Calculations on Heusler YAg2In with LDA+U yield a volume of 19.6 Å³ per atom. When it is measured, the volume is 20.66 Å³/atom (diffraction).